DFT results

Formula, Space group, System, Theory, Calculated energy gap [eV], experiment
palmierite-type Ba3Nb2O8, -, -, r²SCAN, 5.19, -
WAg, Cmme, -, LDA, 0.00, -
Bi2LiPZn4, P4/mmm, 1.5 GPa, PBEsol, 0.00, -
Ca3Ru2, P4_132, -, MS2, 0.00, -
NbO4Y, P2_1, -, PBE0@PBE, 5.26, "NbO4Y (C2/c): optical gap 4.4 eV (at an unstated temperature, from Tauc plots of transmittance, on a single crystal)"
Co5Ge3Ni2Si, P-6m2, 12 GPa, WC, 0.00, -
GaIn3P4, P-43m, -, PBE0@PBE, 2.31, "In0.75Ga0.25P (P63mc): band gap 1.6 eV (nanostructure, 10 K, photoluminescence assigned to band-to-band emission)"
BrPSn, P3m1, -, rVV10, 0.32, -
GeO4Sn, I-4m2, "ε_[001] = +2.4%, uniaxial", PBE+D3(BJ), 0.63, -
TiSnS4, Imma, +0.5% uniaxial strain along [010], LDA, 0.00, -
HgP2Ru, R3m, 3 GPa, PBE, 0.00, -
HfSn2Te8Zr, -, "two-dimensional structure, under an in-plane biaxial strain of +0.75%", LDA, 0.00, -
CdGeNSb, P3m1, -, HSEsol, 0.00, -
Al5BN6, P3m1, at 10 GPa, GW (G0W0@PBE), 6.18, -
MoRuV2, Fm-3m, 4.5 GPa, r²SCAN, 0.00, -
Rb2PtCl4, P4/mmm, -, GW (G0W0@PBE), 4.61, -